Simulation summary

crystal	space group	case	method	volume per atom [A^3/atom]	observed
tetragonal PbTiSe₃	P4mm, #99	-	GGA-PBEsol	27	-
alpha-Ca	-	-	GGA-PBE	40	volume = 43.34 Å³/atom (diffraction)
zinc blende CdS	-	-	Stillinger-Weber (force field)	25	volume = 24.81 Å³/atom (diffraction)
γ-TiCu	P4/nmm, #129	-	GGA-PBE	14	volume = 14.22 Å³/atom (diffraction)
RuCu	P-6m2	-	LDA	12	-
B3 BeTe	-	[111] axis strained uniaxially by +1%	GFN1-xTB (tight binding)	22	-
ilmenite-type ZnTiO₃	-	-	PET-OMAD-S (machine-learned potential)	10	-
zinc-blende CdSe	F-43m	+0.8% biaxial strain in the (001) plane	Stillinger-Weber (force field)	28	unstrained CdSe (P63mc): volume = 28.05 Å³/atom (diffraction)
2H-AlN	-	-	r²SCAN+rVV10	10	volume = 10.43 Å³/atom (diffraction)
phi-AgIn₂	-	-1% isotropic strain within the (001) plane	GGA-PBEsol	21	unstrained AgIn2 (I4/mcm): volume = 22.17 Å³/atom (diffraction)
Ca3Ag	Pm-3m	-	GGA-PBEsol	30	-
rhombohedral RbYS₂	R3̄m, #166	-	PET-OMat-S (machine-learned potential)	28	volume = 26.95 Å³/atom (302 K, diffraction)
antifluorite Be₂C	-	+1.6% isotropic strain within the (001) plane	GGA-PBEsol	7	unstrained Be2C (Fm-3m): volume = 6.77 Å³/atom (diffraction)
trigonal ordered Sn₀.₅Ge₀.₅	P3̄m1, #164	-	GGA-PBEsol	29	-
NaCl-type YS	-	-	r²SCAN	21	volume = 20.65 Å³/atom (diffraction)
fcc Au	-	-	r²SCAN	18	volume = 16.88 Å³/atom (293 K, diffraction)
trigonal Hf₂N₂S	P3̄m1, #164	at 3 GPa	PET-OMAD-S (machine-learned potential)	14	-
tetragonal CdSnSe₂	P4̄m2, #115	-	r²SCAN	33	-
tetragonal TiTaNbAl₅	P4/mmm, #123	-	PET-OMAD-S (machine-learned potential)	16	-
tetragonal ordered MgSe₀.₅S₀.₅	P4/mmm, #123	-	GGA-PBEsol	19	-
hexagonal Au₂BiSn	P6̄m2, #187	-	MACE-MPA-0 (machine-learned potential)	25	-
SnSi3	P-4m2	-	GGA-PBE	24	-
Cu3Au-type PtCu₃	-	-	SevenNet-l3i5 (machine-learned potential)	13	-
wurtzite InN	-	+3% isotropic strain within the (0001) plane	PET-MAD-S 1.6 (machine-learned potential)	16	unstrained InN (P63mc): volume = 15.39 Å³/atom (diffraction)
BN	F-43m	-	PBE+D3(BJ)	6	volume = 5.91 Å³/atom (diffraction)
BaAu2	P6/mmm	+1% biaxial strain in the (10-10) plane	PW91	29	unstrained BaAu2 (P6/mmm): volume = 27.44 Å³/atom (diffraction)
tetragonal TiMoC	I4̄m2, #119	-	r²SCAN	13	-
tetragonal InBN₂	P4̄m2, #115	+1% isotropic strain within the (001) plane	GGA-PBEsol	10	-
tetragonal ZrVGe₂	P4/mmm, #123	-	GGA-PBEsol	18	-
trigonal GaBPSb	P3m1, #156	-	LDA	19	-
Sc3PbC	Pm-3m	-	PET-OMAD-S (machine-learned potential)	18	-
tetragonal CaZn₂O₃	I4/mmm, #139	-	rigid-ion Morse (force field)	11	-